Simulation summary

The (10-10) surface of AuCuIn2 (P-3m1) (14.6 Å film) was studied in PBEsol (remark: doubtful), where its DOS near EF (about ±0.2 eV) equals 0.395 states/eV per atom.
Within PBE, L10 NiPt (P4/mmm) is found to have a DOS near EF (about ±0.2 eV) of 1.439 states/eV per atom, a ⟨vF⟩ of 3.175 10⁵ m/s, a spin polarization P close to the Fermi level of -56.94 % and a largest local magnetic moment (spin contribution) of 0.779 μ_B. Measurements on Ni0.5Pt0.5 (alloy, Fm-3m) find an ordered moment of 0.28 μB (for Ni, magnetic diffuse neutron scattering).
Within r2SCAN, the (100) surface of epsilon-HfH2 (3.5-Å-thick slab) is found to have a DOS near EF (about ±0.2 eV) of 0.461 states/eV per atom.
InBNAs (R3m) was studied in PBE, where its DOS near EF (about ±0.2 eV) equals 0.033 states/eV per atom.
Within PBE+D3(BJ), the (010) surface of Ba2AlSb (Amm2) (10.5-Å-thick slab) is found to have a DOS near EF (about ±0.2 eV) of 0.879 states/eV per atom.
Within PBEsol, the (010) surface of Au3In2Sb (C2/m) (7.9-Å-thick slab) (remark: doubtful) is found to have a DOS near EF (about ±0.2 eV) of 0.452 states/eV per atom.
The (100) surface of ZrVNi4 (C2/m) (3.9-Å-thick slab) was studied in PBEsol, where its DOS near EF (about ±0.2 eV) equals 1.524 states/eV per atom.
Si3C (P3m1) was studied in PBEsol, where its DOS near EF (about ±0.2 eV) equals 0.253 states/eV per atom and its ⟨vF⟩ equals 5.667 10⁵ m/s.
Within PBE, the (11-20) surface of Sc2V (P-6m2) (9.4-Å-thick slab) is found to have a DOS near EF (about ±0.2 eV) of 1.081 states/eV per atom, a spin polarization P close to the Fermi level of -33.12 % and a largest local magnetic moment (spin contribution) of 2.768 μ_B.
The (110) surface of cubic ZrN (9.7-Å-thick slab) was studied in PBEsol, where its DOS near EF (about ±0.2 eV) equals 0.362 states/eV per atom.
NbMo (Cmmm) was studied in PBE, where its DOS near EF (about ±0.2 eV) equals 0.682 states/eV per atom.
A slab cut parallel to the (100) plane of ordered PtGe0.5Si0.5 (~7 Å thick, indexed on the ordered crystal's axes, outermost Ge replaced by Pb) was studied in LDA, where its DOS near EF (about ±0.2 eV) equals 0.389 states/eV per atom.